{"formula": "alpha-GaN", "case": "biaxially strained by +3% in the (10-10) plane", "xc": "HSE06 hybrid DFT", "calculated band gap [eV]": 2.70, "experimental value": "unstrained GaN (hexagonal, P63mc): band gap 3.4 eV"}
{"formula": "Zn4Cd2SOTe4", "sg": "C2", "xc": "r2SCAN meta-GGA", "E_f [eV atom⁻¹]": -0.65}
{"formula": "In2B2P3As", "sg": "P-4m2", "xc": "r2SCAN meta-GGA", "E_f [eV atom⁻¹]": 0.00}
{"formula": "GaPdBa2", "sg": "R3m", "xc": "DFT (PBEsol)", "E_f [eV atom⁻¹]": -0.52}
{"formula": "ZnCuAgSiSe4", "sg": "I-4", "case": "biaxially strained by +1% in the (100) plane", "xc": "DFT-LDA", "V/N [Å3/atom]": 21.8}
{"formula": "WRu2Ni", "sg": "P4/mmm", "case": "+2% uniaxial strain along [001], other dimensions held", "xc": "DFT (PBEsol)", "lowest zone-center optical phonon frequency (negative if imaginary) [cm⁻¹]": 103.5}
{"formula": "Ga2Ca2O5", "sg": "Fmmm", "xc": "SevenNet-l3i5 (machine-learned potential)", "Debye characteristic temperature from elastic data [K]": 499.5}
{"formula": "Co4N", "sg": "Pm-3m", "xc": "vdW-DF2", "calculated band gap [eV]": 0.00}
{"formula": "ordered InP0.5As0.25Sb0.25", "sg": "P3m1", "xc": "DFT (PBEsol)", "compression modulus [GPa]": 56}
{"formula": "ZnLiPd6Pt4", "sg": "I4/mmm", "xc": "r2SCAN meta-GGA", "ρ_calc [g/cm^3]": 14.24, "mean nearest-neighbour distance [Å]": 2.678, "lattice constant a [Å]": 3.927, "c lattice constant [Å]": 22.56, "mean distance d_avg of the 12 nearest atoms from the Zn site [Å]": 2.655}
{"formula": "InBiO3", "sg": "Cm", "xc": "HSE06 hybrid DFT", "calculated band gap [eV]": 3.72}
{"formula": "α-MoB2", "sg": "P6/mmm", "xc": "DFT (PBEsol)", "V/N [Å3/atom]": 8.6, "experimental value": "volume 8.14 Å³/atom (diffraction)"}
{"formula": "kesterite-type ZnCu2GeTe4", "case": "biaxially strained by -0.5% in the (110) plane", "xc": "HSE06 hybrid DFT", "V/N [Å3/atom]": 27.3}
{"formula": "SnAg2F6", "sg": "P-31m", "xc": "DFT (PBEsol)", "conduction-band effective mass [m_e]": 0.45}
{"formula": "Mg2Hg2SSe3", "sg": "P3m1", "case": "-1% biaxial strain in the (10-10) plane", "xc": "DFT (PBEsol)", "elastic strain energy [meV/atom]": 1.093, "mean in-plane normal stress in the tension-positive convention [GPa]": -0.652}
{"formula": "ordered Mg0.5Zn0.5Se", "sg": "R-3m", "case": "biaxially strained by -1.2% in the (10-10) plane", "xc": "r2SCAN meta-GGA", "calculated band gap [eV]": 0.80}